Computed values

wüstite (FeO), R-3m symmetry prior to optimization
functional: SCAN
average DOS within approximately ±0.2 eV of the Fermi level: 0.592 states/eV per atom
average Fermi velocity: 3.371 10⁵ m/s
spin polarisation in the vicinity of the Fermi level: -99.92 %
largest single-site spin moment (m_max): 3.678 μ_B
experiment: ordered moment 4.03 μB (for Fe, for the composition Fe₀.₉₉O, at 8 K, by neutron diffraction, on a powder)

tin oxide SnO2, two-dimensional structure
functional: PBE0@PBE
calculated energy gap: 5.1 eV